Computed values

compound	space group	system	measured	method	remark	result
SrYAgSSe2	Cmcm	lattice parameters set to BaYAgSSe2 values	-	DFT (LDA)	-	calculated direct band gap 1.654 eV
AuAg5	P-62m	-	-	hybrid DFT (HSE06)	-	calculated band gap E_g 0.0 eV
Cu6As2O6SeS	R3	-	-	hybrid DFT (HSE06)	doubtful: it relaxed to a cell whose proportions differ from the given one's by over 8%	ΔH_f -0.4 eV/atom
Ba2Bi2O2Se3	C2/m	-	-	optB88-vdW	doubtful	direction-averaged hole mass m_h (harmonic mean) 0.436 m_e
HfPdGe	P-6m2	-	-	SCAN	-	cell volume per atom 16 A^3/atom
K3La3S3Te2Se	Cm	-	-	DFT-PBEsol	-	total (electronic + ionic) dielectric constant 13
Ag3CuCl4	I-42m	under biaxial strain of +1.2% in the (100) plane	-	MACE-MPA-0 (machine-learned potential)	-	lowest ω_opt(Γ) (< 0 if imaginary) 31.28 1/cm
Ba2CrNbS5O	I4mm	-	-	DFT-PBEsol	not the ground state	ΔH_f -1.6 eV/atom
A15 W	-	+1% strain applied along the [110] axis	unstrained W (Pm-3n): volume 16.42 Å³/atom (diffraction)	DFT-PBEsol	-	cell volume per atom 16 A^3/atom
PdCu2	C2/m	+1.2% strain applied along the [100] axis	-	DFT-PBEsol	-	lowest ω_opt(Γ) (< 0 if imaginary) 110.1 1/cm
YLuNb2O8	I-4	-	-	SevenNet-l3i5 (machine-learned potential)	doubtful: the cell and its end members may not have kept one structure	ΔH_mix relative to YNbO4 (I41/a) and LuNbO4 (I41/a) 2.215 meV atom⁻¹
Pt2NiRu5	I4/mmm	-	-	DFT (r2SCAN)	-	cell volume per atom 14 A^3/atom
wurtzite MgSe	P63mc	under biaxial strain of +1.2% in the (10-10) plane	unstrained MgSe (zinc blende, F-43m): band gap 4.05 eV (300 K)	GW (G0W0 from r²SCAN)	-	calculated direct band gap 4.444 eV
Y3Ir2CuAl3	P-62m	-	-	MACE-MPA-0 (machine-learned potential)	-	cell volume per atom 19 A^3/atom
Pd3In	Pm-3m	under biaxial strain of -0.75% in the (111) plane	-	DFT (r2SCAN)	-	a-axis lattice constant 3.988 Å; density 11.37 g cm⁻³; average nearest-neighbor distance 2.806 Å; minimum first-shell coordination distance d_min of In 2.806 Å; d_max from In to its first coordination shell 2.833 Å; strain perpendicular to the (111) plane 0.678 %
BaPt3Ag2	P6/mmm	-	-	MACE-MPA-0 (machine-learned potential)	-	cell volume per atom 21 A^3/atom
LiGaGe-type LiZnSb	-	-	-	hybrid DFT (HSE06)	-	calculated band gap E_g 1.0 eV
RbNaAuAs	Ama2	-	-	DFT-PBEsol	-	electron effective mass m* 0.33 m_e
W8AlC3	P422	-	-	MACE-MPA-0 (machine-learned potential)	-	maximum zone-centre vibrational frequency of the computational cell 414.1 1/cm
RaAuSeF	P4/nmm	-	-	PET-MAD-S 1.6 (machine-learned potential)	without LO-TO splitting	highest optical phonon frequency at Γ 241 1/cm
Ti6ZnSb2	P-62m	-	-	rMS-RPBEl	-	cell volume per atom 18 A^3/atom
CaZn2As2	P-3m1	under biaxial strain of -2% in the (0001) plane	-	DFT-PBEsol	-	electron effective mass m* 0.29 m_e
In2Ga3AlSb6	P3m1	-	-	DFT (r2SCAN)	-	density 5.339 g cm⁻³; average nearest-neighbor distance 2.691 Å; a-axis lattice constant 4.425 Å; c-axis length 21.94 Å; mean distance d_avg of the 4 nearest atoms from the Sb site 2.722 Å
ZrPtZnIn	F-43m	-	-	r²SCAN-L	-	cell volume per atom 18 A^3/atom
SrZnO2	R-3m	-	-	r²SCAN+D4	-	electron effective mass m* 0.54 m_e
SrYSi	I4/mmm	-	-	DFT-PBEsol	-	N(E) within ~0.2 eV of E_F 0.373 states/eV per atom; G_Hill 32.02 GPa; Young's modulus (Voigt–Reuss–Hill average) 77.44 GPa; C11 83.65 GPa; C12 25.10 GPa; C13 21.83 GPa
BaTeF6	C2/m	lattice parameters set to SrTeF6 values	-	hybrid DFT (HSE06)	without LO-TO splitting	highest optical phonon frequency at Γ 562 1/cm
Cs2ZnF5	P4/mmm	+2% biaxial (001) strain at constant perpendicular cell length	-	DFT (r2SCAN)	-	average nearest-neighbor distance 2.229 Å; minimum first-shell coordination distance d_min of Cs 3.134 Å; d_max from Cs to its first coordination shell 3.278 Å
Nb2Cr3Mo	R-3m	under biaxial strain of -0.5% in the (0001) plane	-	DFT-PBEsol	without LO-TO splitting	highest optical phonon frequency at Γ 404 1/cm
Hg4ZnSeTe4	R3m	-	-	B3LYP	-	calculated band gap E_g 0.2 eV
K2UO4	I4/mmm	-	volume 17.62 Å³/atom (diffraction)	DFT-PBEsol	-	cell volume per atom 18 A^3/atom
Sc2InC	R-3m	-	-	hybrid DFT (HSE06)	-	cell volume per atom 19 A^3/atom